DFT results

LDA gives zinc-blende InSb (F-43m) a volume per atom of 33.8 Å³ per atom. In the lab, it shows a volume of 33.85 Å³/atom (diffraction).

HISS gives tetragonal FeMn₄ (I4/m) (at 8 GPa) (remark: doubtful: the run may have ended in a false, metastable or unconverged electronic or spin state) a calculated energy band gap of 0.00 eV.